Benchmark for PdMn (P4/mmm)

Lattice constant c. Calculations give 3.627 Å with PBEsol. In the lab it is 3.585 Å (diffraction).

Lattice constant a. Calculations give 2.773 Å with PBEsol. In the lab it is 2.877 Å (diffraction).

Volume. Calculations give 13.94 Å³/atom with PBEsol, 15.58 Å³/atom with HSE06, 14.09 Å³/atom with OFR2, 14.24 Å³/atom with optB86b-vdW, 14.5 Å³/atom with PBE+rVV10L, 14.41 Å³/atom with MS2, 14.88 Å³/atom with r2SCAN, 14.66 Å³/atom with r2SCAN+rVV10, 14.86 Å³/atom with mBEEF, 13.23 Å³/atom with LDA and 14.19 Å³/atom with revTPSS. Measurements give 14.84 Å³/atom (diffraction).